DFT results

1. GaSiO3 (I41/a), temperature: 300: Boltzmann equation in PET-MAD, on a structure that the potential relaxed and DFT didn't mean lattice thermal conductivity at 300 K by the Boltzmann equation in a learned potential 0.938 W/(m K), lattice thermal conductivity in its best direction at 300 K by the Boltzmann equation in a learned potential 0.98 W/(m K), lattice thermal conductivity in its worst direction at 300 K by the Boltzmann equation in a learned potential 0.92 W/(m K), ratio of the best direction's lattice thermal conductivity to the worst's at 300 K by the Boltzmann equation in a learned potential 1.07, mean lattice thermal conductivity with one isotope of each element at 300 K by the Boltzmann equation in a learned potential 0.94 W/(m K), mean width of the phonons, as a share of their frequency, at 300 K by the Boltzmann equation in a learned potential 5.13 %
2. Zn2SnSe4 (I-42m): r²SCAN bulk modulus 37 GPa
3. PrNiP (P63/mmc): phonons alone in r²SCAN, at 300 K mean free path of electrons at 300 K in r2SCAN 3.6 nm
4. Ti2Si2O7 (C2/m): harmonic phonons in HSE06 (with PBEsol+U's Born charges) root-mean-square displacement of Ti along one axis at 298 K by HSE06 0.064 Å, mean frequency of Ti's vibrations by HSE06 287 cm⁻¹
5. Tm2C2Te (C2/m): r²SCAN+rVV10 (remark: 4f moments left out) magnetic moment 0.00 μB/atom
6. SrSnBr4 (C2/m): HSE computed least direct gap 3.57 eV, density 3.56 g/cm³, energy above competing phases 19 meV/atom
7. SrScPt (P4/nmm): r²SCAN width of the hyperbolic range of photon energy 0.00 eV, chroma C* 17, lightness L* 76, redness a* 6, yellowness b* 16, least plasma energy over polarisations 1.70 eV
8. Rh2Se3 (R-3m): r²SCAN+rVV10 bulk modulus 74 GPa
9. MgGaON (Pca21): AMSET (on r²SCAN's bands) mobility of electrons in the photodiode 443.8 cm²/(V s), mobility of holes in the photodiode 25.0 cm²/(V s)
10. SrNdAlO4 (I4mm): r²SCAN+rVV10 (remark: 4f moments left out) magnetic moment 0.00 μB/atom
11. TiGeTe4 (Cmc21): perturbation theory (r²SCAN) electronic permittivity, as AMSET was given it 16.9
12. YCo2B2C (I4/mmm), start: r²SCAN: G₀W₀@r²SCAN lifetime of electrons at 2 eV by G0W0 6.1 fs, inelastic mean free path of electrons at 2 eV by G0W0 3.0 nm, lifetime of holes at 2 eV by G0W0 1.8 fs, inelastic mean free path of holes at 2 eV by G0W0 0.38 nm, inelastic mean free path of electrons at 5 eV by G0W0 1.4 nm
13. BaY6Mg2O12(10-10) (P-6): r²SCAN surface energy 0.97 J/m2
14. La4Pt3Te (Cmcm): Meep, on r²SCAN+rVV10 wire-grid extinction ratio at 365 nm 27.9 dB, wire-grid transmittance at 365 nm 65 %
15. beta-silver gallate: r²SCAN+rVV10 computed band gap 0.71 eV [expt.: band gap 2.1 eV (β)]
16. SmScO3 (Pnma): r²SCAN highest vibration at Γ, without the longitudinal shift 667 cm⁻¹, scattering efficiency of the strongest Raman line between 120 and 400 cm⁻¹ 37.6 10⁻⁹ per cm and steradian, share of the strongest Raman line between 120 and 400 cm⁻¹ in the spectrum's area 9 %, scattering efficiency of all the Raman lines between 120 and 400 cm⁻¹, longitudinal ones aside 186.2 10⁻⁹ per cm and steradian [expt.: highest zone-centre phonon 665 cm⁻¹ (295 K, polarized Raman)]
17. Ca3Ge2O7 (Cmc21): r²SCAN density 4.68 g/cm³, energy above competing phases 82 meV/atom, cohesive energy 5.43 eV/atom [expt.: Ca3Ge2O7 (phase not stated): density 3.63 g/cm³]
18. BaZn2Sb2 (Pnma): r²SCAN shear modulus 24 GPa, Young's modulus 61 GPa
19. Si2ON2 (Cmc21): HSE computed least direct gap 6.61 eV
20. dihafnium nitride (P42/mnm): r²SCAN magnetic moment 0.00 μB/atom
21. GdY2Ni9 (R-3m), (0001) surface: r²SCAN surface energy 1.66 J/m2
22. Al3BN4 (Cm): HSE06 with spin-orbit coupling where it matters, at 300 K density-of-states mass of the holes in HSE06 2.08 mₑ
23. Dy2MgTiO6 (P21/c): r²SCAN (remark: 4f moments left out) magnetic moment 0.00 μB/atom
24. KAu5 (P6/mmm), element: Au: PBEsol, harmonic lowest optical phonon at Γ (negative if imaginary) by PBEsol 63 cm⁻¹, highest phonon at Γ without the LO shift by PBEsol 176 cm⁻¹, lowest phonon among the waves that double the cell (negative if imaginary) by PBEsol 33 cm⁻¹, most imaginary phonon (negative, or 0 if there is none) by PBEsol 0 cm⁻¹, top of the phonon spectrum by PBEsol 194 cm⁻¹, mean phonon frequency by PBEsol 98 cm⁻¹